Crystal  Space group  Case  Method  Remark  Result  lab value
MgFe₆Ge₄  -  (0001)-oriented film, thickness ≈ 13 Å, indices referred to the ordered cell  hybrid DFT (HSE06)  doubtful  vacuum work function 4.85 eV  -
RbY₂TlS₄  P6̄m2  (112̄0) surface plane, 10.0 Å thin film  MACE-MPA-0 (machine-learned potential)  -  surface formation energy 0.60 J m⁻²  -
copper(II) metasilicate (CuSiO₃)  Pmma  As substituting for O (2-fold site), 1/24 substitution  DFT (PBEsol)  not the ground state  theoretical widest band gap in the vicinity of the Fermi level 0.472 eV; theoretical highest occupied to lowest unoccupied eigenvalue gap 0.472 eV  undoped CuSiO3 (dehydrated dioptase, R-3): band gap 3.52 eV (powder, 300 K, UV-VIS reflectance)
LiAuS₂  C2/m  (100) surface plane, 6.7 Å thin film  AM05  -  theoretical E_gap 0.71 eV  -
VAl₅  -  (101̄0)-oriented film, film thickness ca. 13 Å, Miller–Bravais indices {11-20} in the hexagonal parent, Ga substitution at the outermost Al positions  DFT (PBEsol)  -  net magnetization 0.14 μ_B/atom  -
1T-zirconium(IV) telluride  P3̄m1  -  rev-vdW-DF2  -  DOS within ~0.4 eV of EF 0.355 states/eV per atom  -
BaZn₂Sb₂  Pnma  (010) surface plane, 9.0 Å thin film  PET-OMAD-S (machine-learned potential)  -  surface formation energy 0.50 J m⁻²  -
UPd₅Al₂  I4/mmm  Sn substituting for Al, x_Sn = 12.5%  PBEsol+SOC  -  DOS within ~0.4 eV of EF 0.917 states/eV per atom; total spin magnetic moment of the cell 6.699 μ_B; largest on-site spin moment 1.635 μ_B; max. abs. orbital moment on a single atom 2.634 μ_B  -
BaPdZnAl  R3m  neutral Pd-on-Al antisite, 32-atom cell, from the pure elements  DFT (r2SCAN)  -  formation energy E_f 0.00 eV  -
K16Au4TeCl11  I4/mmm  -  DFT (r2SCAN)  -  largest on-site spin moment 0.683 μ_B  -
Ca₂Ni₃CuGa₄  P4̄m2  neutral Cu-on-Ni antisite defect (5-fold site), 30-atom supercell, referenced to the pure elements  DFT (PBEsol)  -  formation energy E_f 0.32 eV  -
Rb₂O₄ICl  C2/m  -  hybrid DFT (HSE06)  -  cell volume per atom 22.0 Å³/atom  -